Simulation summary

* ZnCo2O4 (space group Fd-3m): r2SCAN meta-GGA theoretical VBM–CBM gap 1.65 eV; vs lab value: ZnCo2O4 (Fd-3m): band gap = 1.3 eV (film, x-ray photoemission and absorption with optical spectroscopy)